Computed values

crystal & space group & system & method & remark & result & expt. \\
\hline
HfSnO4 & Cmmm & +3% biaxial strain in the (001) plane & LDA & - & wavenumber of the lowest-lying optical phonon at the Brillouin zone centre (negative if imaginary) 120.0 cm^-1; average high-frequency dielectric constant 4.618 & - \\
NiAs-type SnIr & - & - & revPBE & - & N(E) within ~0.2 eV of E$_{F}$ 0.417 states/eV per atom; average Fermi velocity 7.172 10⁵ m/s & - \\
SnSi6Ge7 & R3 & +0.8% biaxial strain in the (0001) plane & SCAN & doubtful: the result may have an error that comes from the set-up or the analysis & hole effective mass (harmonic mean over directions) 0.147 m_0 & - \\
Mn2PdZn & P4/mmm & - & PBEsol & not the ground state & N(E) within ~0.2 eV of E$_{F}$ 0.626 states/eV per atom; average Fermi velocity 4.320 10⁵ m/s; degree of spin polarisation around E$_{F}$ -40.33 %; maximum local spin moment 3.658 μB & - \\
silicon(IV) oxide (SiO$_{2}$) & Ima2 & - & Vashishta (force field) & - & average volume per atom 17.1 Å³ per atom & SiO2 (P3121): volume = 12.58 Å³/atom (diffraction) \\
vanadium trichloride (VCl$_{3}$) & R-3 & - & PBE+D3(BJ) & - & unit cell dimension a 5.933 Å; lattice parameter c 17.27 Å; mass density 2.976 g/cm³; mean nearest-neighbor separation 2.367 Å; shortest bond length from V to its first coordination sphere 2.367 Å; maximum first-shell V–neighbour separation r$_{max}$ 2.369 Å & a = 6.045 Å (FeCl3 type, X-ray powder diffraction), density = 2.87 g/cm³ (X-ray density) \\
AgInPCl & P3m1 & +1.5% biaxial strain in the (10-10) plane & PET-OMAD-S+D3(BJ) (machine-learned potential) & without LO-TO splitting & highest phonon wavenumber at q = 0 (without LO–TO splitting) 344 cm^-1 & - \\
Li$_{3}$AlAs$_{2}$Mo$_{2}$O$_{14}$ & P-1 & - & PBE & - & effective mass of electrons 2.42 m_0 & - \\
TiTaRu2 & P4/mmm & +1% biaxial strain in the (001) plane & PBE & doubtful: the average over energy may be far from the value at the Fermi level itself, and can even change the other way & N(E) within ~0.2 eV of E$_{F}$ 0.828 states/eV per atom & - \\
Cd$_{2}$MgSe$_{3}$ & P3m1 & P3m1 ordering, 33% unlike pairs & HSE06 & - & theoretical electronic band gap 1.89 eV & - \\
NbCr$_{3}$N$_{4}$ & P4/mmm & - & r2SCAN+rVV10 & - & net magnetic moment μ 1.02 Bohr magnetons per atom & - \\
caesium silver antimony chloride double perovskite & - & - & TPSS & - & effective mass of electrons 0.36 m_0 & - \\
HfZrW4 & F-43m & - & PBE & - & unit cell dimension a 7.638 Å; mass density 14.98 g/cm³; mean nearest-neighbor separation 2.855 Å & - \\
Al$_{8}$Cr$_{4}$Gd & I4/mmm & - & PBE+U & - & average volume per atom 15.6 Å³ per atom & - \\
Ti$_{2}$AgScO$_{6}$ & I-42m & - & PBEsol & - & unit cell dimension a 5.232 Å; lattice parameter c 7.787 Å; mass density 5.369 g/cm³; mean nearest-neighbor separation 2.026 Å & - \\
α-Sn & Fd-3m & - & PET-OMAD-S (machine-learned potential) & - & average volume per atom 34.8 Å³ per atom & volume = 34.19 Å³/atom (diffraction) \\
Ta$_{2}$Si$_{3}$C$_{5}$ & I-4m2 & (001) biaxial strain, ε = -0.8% & PBEsol & - & average volume per atom 11.8 Å³ per atom & - \\
SbBa3 & Fm-3m & - & MACE-MPA-0 (machine-learned potential) & without LO-TO splitting & highest phonon wavenumber at q = 0 (without LO–TO splitting) 45 cm^-1 & - \\
NiCo2S4 & Fd-3m & -3.6% biaxial strain in the (110) plane & PBEsol & doubtful & E(ε) − E(0) 30.59 meV/atom & - \\
Ga$_{4}$Cl$_{7}$ & R-3m & pressure: 4 GPa & r2SCAN & - & unit cell dimension a 6.584 Å; lattice parameter c 40.24 Å; mass density 3.475 g/cm³; mean nearest-neighbor separation 2.377 Å; shortest bond length from Cl to its first coordination sphere 2.151 Å; maximum first-shell Cl–neighbour separation r$_{max}$ 2.334 Å & - \\
B2 ZrCu & - & - & PBEsol & - & mass density 7.662 g/cm³; mean nearest-neighbor separation 2.793 Å; unit cell dimension a 3.225 Å; d$_{min}$(Cu–any atom) 2.793 Å & a = 3.256 Å (reference value quoted for comparison with XRD); ZrCu (amorphous, metallic glass): density = 7.33 g/cm³ \\
MoHfN$_{2}$ & P-3m1 & - & PBEsol & - & wavenumber of the lowest-lying optical phonon at the Brillouin zone centre (negative if imaginary) 157.0 cm^-1 & - \\
clinosafflorite (cobalt diarsenide) & - & shear strain of +4.5% between the [010] and [001] directions & MACE-MPA-0 (machine-learned potential) & - & E(ε) − E(0) 11.20 meV/atom; σ$_{shear}$ 5.028 GPa & - \\
Mg2Cr3FeO8 & C2/m & - & PBE+U & - & maximum local spin moment 4.300 μB & - \\